Calculated properties

As measured, SiC (R3m) has a = 3.079 Å (15R). 15R-SiC was studied in DFT-PBE, where its lattice constant a equals 3.094 Å and its lattice constant c equals 37.95 Å.
Experiment gives AlN (P63mc) an ionisation energy of 9.5 eV (air-exposed epitaxial film, unchanged after sputter and anneal, synchrotron ARUPS). The (11-20) surface of wurtzite AlN [P63mc] (9.4 Å film) was studied in PBE0@PBE, where its ionization energy equals 7.14 eV.
Measurements on TaCrO4 (alloy, P42/mnm) find a band gap of 2.82 eV (UV-vis diffuse reflectance). Within DFT-PBE, TaCrO₄ [Cmmm, No. 65] is found to have a calculated band gap of 0.00 eV.
Within DFT-HSE06, a nanosheet of BiSb₃Se₃Te₃ [Cm, No. 8] (2 layers) (remark: doubtful: the step to a band edge, which was taken from another method's bands, may not hold here) is found to have a calculated smallest direct gap of 0.302 eV.